Simulation summary

In2ZrBr6 (P4/mnc, no. 128) by r2SCAN+rVV10 → calculated band gap 2.34 eV
CoV2O6 (I4/mmm, no. 139) by r2SCAN+U → calculated band gap 2.28 eV
Pa2Mo2O11 (Pmm2, no. 25) by HSE06 → calculated band gap 3.11 eV
Lu4Ir7Ge6 (Im-3m) by r2SCAN → calculated band gap 0.00 eV
KClO4 (P41212, no. 92) by evGW0 → calculated band gap 10.42 eV; vs experiment: KClO4 (Pnma): band gap 6.0 eV (approximate value)
CuInSnSe4 (I-4, no. 82) by HSEsol → calculated band gap 1.31 eV; vs experiment: CuInSnSe4 (tetragonal): band gap 0.71 eV
YSbAs (P-1, no. 2) by r2SCAN → calculated band gap 0.00 eV
Be4Cr3N7 (R3, no. 146) by r2SCAN → calculated band gap 0.00 eV
CsCu2Cl3 (Cmcm) by HSE06 → calculated band gap 3.43 eV; vs experiment: CsCu2Cl3 (Cmcm): optical gap 4.33 eV (film, 90 K, optical absorption)
NaSO3F·H2O (Cc, no. 9) by DD-r2SCANH → calculated band gap 10.85 eV
URuAs2 (P4/nmm, no. 129) by r2SCAN → calculated band gap 0.00 eV
Sn3Br2Cl4 (Amm2, no. 38) by r2SCAN+rVV10 → calculated band gap 2.76 eV
KCu2F7 (Immm, no. 71) by r2SCAN → calculated band gap 1.58 eV
NaCaBi (Pnma) by HSE06 → calculated band gap 0.88 eV
BeSiO3 (I-42d, no. 122) by HSE06 → calculated band gap 7.48 eV
AcGaO3 (R-3c, no. 167) by HSE06 → calculated band gap 4.90 eV
CsLiGeF6 (Imma, no. 74) by HSE06 → calculated band gap 5.81 eV
Rb2NaRhBr6 (P-3m1, no. 164) by HSE06 → calculated band gap 2.96 eV
Li3SBr (R3c) by HSE06 → calculated band gap 5.14 eV
elpasolite Cs2NaYBr6 (Fm-3m) by HSE06 → calculated band gap 5.51 eV
BaCaBi (P63/mmc, no. 194) by r2SCAN → calculated band gap 0.00 eV
CsKCdO2 (Pnma) by DD-r2SCANH with spin-orbit coupling → calculated band gap 3.99 eV
LaSeI (R-3m, no. 166) by HSEsol → calculated band gap 3.29 eV
zinc-blende AlAs (F-43m) by r2SCAN → calculated band gap 1.81 eV; vs experiment: band gap 2.16 eV (cubic, indirect)
SiPN3 (Cc, no. 9) by HSE06 → calculated band gap 5.76 eV
RbLiLu2O4 (R3m, no. 160) by r2SCANh → calculated band gap 4.65 eV
DyGa (Cmcm, no. 63) by PBE (remark: 4f levels left out) → calculated band gap 0.00 eV
La6Ge3I5 (C2/m, no. 12) by r2SCAN+rVV10 → calculated band gap 0.00 eV
Na2PdO3 (C2/m) by HSE06 → calculated band gap 2.78 eV
KNbN2 (I-42d, no. 122) by PBE → calculated band gap 2.14 eV
RaCd2As2 (P-3m1, no. 164) by HSE06 → calculated band gap 0.66 eV
MnHg7O2 (C2/m) by r2SCAN → calculated band gap 0.00 eV